Calculated properties

Task: estimate the PBEsol result for orthorhombic Y<sub>2</sub>Pt (space group Pnma).
Answer: mean atomic volume 24.3 Å³ per atom

Task: estimate the PBEsol result for triclinic CoPt<sub>4</sub>Cu<sub>5</sub> (space group P-1).
Answer: mean atomic volume 12.9 Å³ per atom

Task: estimate the PET-MAD-S 1.6 (machine-learned potential) result for triclinic La<sub>4</sub>GeP<sub>2</sub>Se (space group P-1).
Answer: mean atomic volume 28.7 Å³ per atom

Task: estimate the SOGGA result for SrPdZn (space group Pnma).
Answer: mean atomic volume 21.3 Å³ per atom

Q: What does OFR2 give for HfZrMoSi2 (space group Cmmm)?
A: The mean atomic volume is 16.6 Å³ per atom.

Q: What does MACE-MPA-0 (machine-learned potential) give for cubic IrAsSe (space group P2<sub>1</sub>3)?
A: The mean atomic volume is 18.0 Å³ per atom.

Q: What does PET-OMat-S (machine-learned potential) give for orthorhombic molybdenum mononitride (MoN) (space group Cmcm)?
A: The mean atomic volume is 10.1 Å³ per atom.
Experiment gives MoN (P63mc) a volume of 10.01 Å³/atom (diffraction).

Task: estimate the r²SCAN+D3(BJ) result for monoclinic Ta<sub>4</sub>WSe<sub>10</sub> (space group Cm).
Answer: mean atomic volume 21.7 Å³ per atom